{"formula": "AuCu4In", "sg": "F-43m", "xc": "r²SCAN+SOC", "density of states N(E) averaged over approximately EF ± 0.2 eV [states/eV per atom]": 0.379}
{"formula": "Ni2AuAg", "sg": "Fm-3m", "case": "with the lattice vectors of Ni2AuSn", "xc": "DFT (LDA)", "magnetic moment [μ_B/atom]": 0.1}
{"formula": "SrCaHf2N4", "sg": "P4mm", "case": "(001)-plane biaxial strain: +0.8%", "xc": "DFT (r2SCAN)", "length of lattice vector a [angstrom]": 4.017, "cell length c [angstrom]": 8.096, "ρ [g/cm3]": 6.873, "⟨dNN⟩ [angstrom]": 2.131, "minimum distance from Hf to its nearest neighbors [angstrom]": 1.985, "maximum first-shell Hf–neighbour separation r_max [angstrom]": 2.156}
{"formula": "ZnHg3S2Te2", "sg": "R3m", "xc": "DFT (r2SCAN)", "ρ [g/cm3]": 7.081, "⟨dNN⟩ [angstrom]": 2.595, "length of lattice vector a [angstrom]": 4.339, "cell length c [angstrom]": 42.56, "⟨d⟩ from the Zn site to its 4 NNs [angstrom]": 2.646}
{"formula": "Ti2PdSi2", "sg": "P4/mbm", "xc": "DFT-PBEsol", "frequency of the lowest Γ-point optical mode (negative values denote imaginary frequencies) [cm^-1]": 111.1}
{"formula": "MnFe2ZnN", "sg": "P4/mmm", "case": "+2% biaxial strain in the (110) plane", "xc": "DFT (LDA)", "magnetic moment [μ_B/atom]": 0.9}
{"formula": "Mg4SnC2Sb", "sg": "P-6m2", "xc": "DFT (LDA)", "density of states N(E) averaged over approximately EF ± 0.2 eV [states/eV per atom]": 0.687}
{"formula": "Ti2Sn3S7Se3", "sg": "P3m1", "case": "-1.5% uniaxial strain along [11-20]", "xc": "SCAN+rVV10", "remark": "doubtful: the cells may differ in a second way, such as a distortion that only some of them made, so their differences needn't come from the stated change", "theoretical direct gap Eg,dir [eV]": 0.484}
{"formula": "KAl2NbO6", "sg": "C2/m", "xc": "DFT (r2SCAN)", "electron effective mass [mₑ]": 1.90}
{"formula": "BaMgPdCd", "sg": "Cm", "xc": "hybrid DFT (HSE06)", "theoretical band gap [eV]": 0.0}
{"formula": "BaCa3Te4", "sg": "P4/mmm", "xc": "DFT-PBEsol", "hole eff. mass (directional harmonic avg.) [mₑ]": 0.317, "GH [GPa]": 22.03, "Hill-averaged Young's modulus [GPa]": 55.24, "C11 [GPa]": 64.47, "C12 [GPa]": 34.89}
{"formula": "Cu2NiO2", "sg": "P-3m1", "xc": "hybrid DFT (HSE06)", "remark": "without LO-TO splitting", "top zone-centre optical mode [cm^-1]": 465}
{"formula": "Pd3Te2", "sg": "R32", "xc": "optB88-vdW", "volume [Å^3/atom]": 22}
{"formula": "hafnium trialuminide", "sg": "Pm-3m", "case": "P = 12 GPa", "xc": "HISS", "frequency of the lowest Γ-point optical mode (negative values denote imaginary frequencies) [cm^-1]": 240.7}
{"formula": "SrNi3", "sg": "R-3m", "xc": "hybrid DFT (HSE06)", "remark": "doubtful: the cells may be in different spin or electronic states, so their differences needn't come from the stated change", "formation energy per atom [eV per atom]": 0.1}
{"formula": "Tl6WO12", "sg": "R-3", "xc": "DFT (r2SCAN)", "remark": "without LO-TO splitting", "top zone-centre optical mode [cm^-1]": 797}
{"formula": "KCaI2Br", "sg": "Cmcm", "xc": "DFT (r2SCAN)", "hole eff. mass (directional harmonic avg.) [mₑ]": 1.092, "max. Γ phonon freq. (computed cell) [cm^-1]": 198.7, "formation energy referenced to the Cmcm phases of KCaBr3 and KCaI3 [meV/atom]": -3.052}
{"formula": "NaMgAu2In2", "sg": "P-3m1", "xc": "AM05", "remark": "doubtful: it includes the strain energy of another functional's geometry", "formation energy per atom [eV per atom]": -0.3}
{"formula": "Ta2Mo3VC3", "sg": "P3m1", "xc": "DFT-PBEsol", "frequency of the lowest Γ-point optical mode (negative values denote imaginary frequencies) [cm^-1]": 62.62, "phonon-limited basal-plane resistivity at 300 K [micro-ohm cm]": 24.21, "c-axis ρe-ph at 300 K [micro-ohm cm]": 29.88, "λe-ph": 0.388, "electronic mean free path at T = 300 K [nm]": 5.315}
{"formula": "InMoO4F", "sg": "C2/m", "case": "-1.5% [001] uniaxial strain", "xc": "DFT (r2SCAN)", "static dielectric constant": 6}
{"formula": "K2SCl4", "sg": "I4/mmm", "xc": "hybrid DFT (HSE06)", "formation energy per atom [eV per atom]": -1.2}
{"formula": "Be2Zn2S3Se", "sg": "Pm", "xc": "r²SCAN+D4", "theoretical band gap [eV]": 3.0}
{"formula": "B19 WIr", "experimental value": "volume = 14.78 Å³/atom (diffraction)", "xc": "rVV10", "volume [Å^3/atom]": 16}
{"formula": "CaY2P", "sg": "R-3m", "xc": "DFT-PBEsol", "formation energy per atom [eV per atom]": -0.8}
{"formula": "Al4PAs3", "sg": "C2/m", "xc": "DFT (r2SCAN)", "density of states N(E) averaged over approximately EF ± 0.4 eV [states/eV per atom]": 0.303, "max. Γ phonon freq. (computed cell) [cm^-1]": 313.6}
{"formula": "Pb2CdSnTe4", "sg": "P4mm", "xc": "DFT (r2SCAN)", "volume [Å^3/atom]": 33}
{"formula": "stannite Cu2HgGeS4", "sg": "I-42m", "case": "(110)-plane biaxial strain: -0.5%", "xc": "DFT (r2SCAN)", "remark": "without LO-TO splitting", "top zone-centre optical mode [cm^-1]": 376}
{"formula": "La2HfZrO7", "sg": "Cm", "xc": "DFT (r2SCAN)", "remark": "doubtful", "hole eff. mass (directional harmonic avg.) [mₑ]": 1.745}
{"formula": "RaSr2Se3", "sg": "P-3m1", "case": "(11-20)-plane biaxial strain: +2%", "xc": "DFT (r2SCAN)", "frequency of the lowest Γ-point optical mode (negative values denote imaginary frequencies) [cm^-1]": 53.21, "average high-frequency dielectric constant": 4.668, "long-wavelength index of refraction (isotropic average)": 2.161}
{"formula": "Cu2HgBrCl2I", "sg": "P1", "case": "+1.6% biaxial strain in the (001) plane, other dimensions held", "xc": "PET-OMat-S (machine-learned potential)", "frequency of the lowest Γ-point optical mode (negative values denote imaginary frequencies) [cm^-1]": 31.03}
{"formula": "HfNbSi2C4", "sg": "P3m1", "xc": "MACE-MPA-0 (machine-learned potential)", "frequency of the lowest Γ-point optical mode (negative values denote imaginary frequencies) [cm^-1]": 43.65}
{"formula": "HfSnS3Te", "sg": "P3m1", "xc": "HSE06+D3(BJ)", "volume [Å^3/atom]": 24}